Computed values

When Sc2Pd9Cu (P4/mmm) is calculated with DFT (r2SCAN), the volume per atom is 15 Å^3/atom. We ran DFT (r2SCAN) on BaSr12Ca3 (P4/mmm) and found that its volume per atom is 55 Å^3/atom. We ran DFT (r2SCAN) on intermetallic Hf₄CoGa₃ (Pmm2, No. 25) and found that its volume per atom is 18 Å^3/atom. When lanthanum iridium palladium phosphide (LaIrPdP₂) (P4/nmm, No. 129) is calculated with DFT (r2SCAN), the volume per atom is 18 Å^3/atom. When double perovskite Ca₂NiOsO₆ is calculated with r2SCAN+U, the volume per atom is 11 Å^3/atom. We ran r2SCAN+rVV10 on intermetallic Ba₂RhAg (R3m, No. 160) and found that its volume per atom is 38 Å^3/atom. When Na₂Zn(PO₄)(OH) (P2₁/c, No. 14) is calculated with DFT (r2SCAN), the volume per atom is 12 Å^3/atom. Experimentally, Na2Zn(PO4)(OH) (P21/c) has a volume of 11.90 Å³/atom (298 K, diffraction). We ran r2SCAN+U on copper indium fluoride (Cu₂InF₆) (P1̄, No. 2) and found that its volume per atom is 13 Å^3/atom.